DFT results

hexagonal indium manganese oxide InMnO3 (space group P6_3/mmc), -2.4% biaxial strain parallel to (0001) / PET-OMat-S (machine-learned potential) (remark: not the ground state) / energy relative to the unstrained cell 12.59 meV/atom / mean in-plane stress, positive in tension -7.234 GPa
tetragonal lanthanum indium nitride LaInN2 (space group P4/mmm) / vdW-DF-cx / density of states within about 0.2 eV of the Fermi level 0.352 states/eV per atom / mean Fermi velocity 3.000 10⁵ m/s
monoclinic intermetallic Ru2IrNi (space group P2/m), at 5 GPa / DFT-PBEsol / volume 12.7 Å³/atom
orthorhombic ordered W0.5Mo0.5N (space group Imm2), +2.4% biaxial strain parallel to (001) / DFT-PBE / calculated band gap 0.00 eV
hexagonal ordered Mg0.5Zn0.5O (space group P-6m2) / MACE-MPA-0 (machine-learned potential) / volume 11.5 Å³/atom
hexagonal ordered Ge0.5Si0.5O2 (space group P6_3), at 3 GPa / DFT-PBE / hole mass (harmonic mean over directions) 2.115 m_e
monoclinic molybdenum rhenium telluride MoReTe4 (space group Cm) / rev-vdW-DF2 / density of states within about 0.2 eV of the Fermi level 0.413 states/eV per atom
monoclinic ordered Na0.5Li0.5AsSe2 (space group Cm), +2% uniaxial deformation along [010], cell otherwise fixed / DFT-PBEsol / mean distance to the nearest neighbour 2.474 Å / shortest distance from As to its first shell of neighbours 2.329 Å / longest distance from As to its first shell of neighbours 2.850 Å
monoclinic ordered Si0.5Ge2.5Sb4 (space group Pm) / rev-vdW-DF2 (remark: doubtful: it includes the strain energy of another functional's geometry) / formation energy 0.32 eV/atom
MgHfSi (space group P63/mmc) / DFT-PBEsol / lowest optical phonon at the zone centre (negative if imaginary) 88.42 cm⁻¹
WCrO4 (space group Cmmm), +0.5% uniaxial strain along [001] / DFT-PBE / magnetic moment 0.00 μB/atom
bronze-phase TiO2, at 6 GPa / GFN1-xTB (tight binding) (remark: without LO-TO splitting) / highest zone-center phonon 792 cm-1 [measured: TiO2 (C2/m): highest zone-centre phonon 857 cm⁻¹ (nanostructure, Raman spectroscopy)]